First-principles data

PET-OMAD-S (machine-learned potential) gives Mg$_{4}$Ag$_{3}$PtSb$_{4}$ (P-43m) a ΔE$_{f}$ of -0.4 eV per atom.

rVV10 predicts that Zr$_{2}$TaSe$_{4}$Te$_{2}$ (C2/m) has a lowest optical phonon frequency at Γ (imaginary shown as negative) of 54.68 cm-1.

PBEsol predicts that BaSrLa$_{2}$Se$_{6}$ (Cm) has a lowest optical phonon frequency at Γ (imaginary shown as negative) of 40.90 cm-1, an orientationally averaged electronic relative permittivity ε$_{r}$,∞ of 6.388 and a n$_{∞}$ (orientational average) of 2.527.

Experimentally, unstrained NiSi2 (Fm-3m) has a volume of 13.17 Å³/atom (diffraction). HISS predicts that NiSi$_{2}$ (Fm-3m) (biaxially strained by +2.25% in the (110) plane) has a volume of 13 Å^3/atom.